Calculated properties

According to GW (G0W0 from PBE), ordered MoSe1.5Te0.5 (P3m1, #156) (+0.5% biaxial strain in the (0001) plane) has a calculated band gap of 0.96 eV. In the lab, MoSe1.5Te0.5 (alloy, P63/mmc) shows an optical gap of 1.42 eV (1 layer, photoluminescence peak).
According to PW91, Al4LuNa (Pm, #6) has a density of states within about 0.2 eV of the Fermi level of 0.445 states/eV per atom.